DFT results

compound  space group  case  method  average volume per atom [Å³/atom]  experimental value
Pt3VBSi3  P63/m, no. 176  -  PBE  14.1  -
BiCuRb2F6  P4/mmm, no. 123  -  PBEsol  18.7  -
face-centered cubic Au  -  -  rev-vdW-DF2  17.5  volume = 16.96 Å³/atom (diffraction)
Al2Ga2P3As  Amm2, no. 38  -1.2% uniaxial strain along [010]  CHGNet 0.3.0 (machine-learned potential)  21.3  -
Mo2S3Se  P3m1  at 1.5 GPa  r²SCAN+D3(BJ)  17.9  -
Au2CuSn3  P-3m1  -2% uniaxial strain along [1-100]  PBEsol  20.9  -
SnSb2O6  R3, no. 146  R3 order with 45% unlike pairs  SevenNet-0 (machine-learned potential)  15.6  -
Al2In2NSb3  R3m, no. 160  -  PET-OMAD-S (machine-learned potential)  26.3  -
AlYO3  Imma, no. 74  -  PBE  10.4  AlYO3 (P63/mmc): volume = 12.34 Å³/atom (diffraction)
Al2BiLa3O9  P4/mmm, no. 123  -  PBEsol  12.8  -
TiZrSr2O6  P4/mbm, no. 127  -  rigid-ion Morse (force field)  13.1  -
Al4TeSeP2  Fmm2, no. 42  -  SevenNet-l3i5 (machine-learned potential)  21.9  -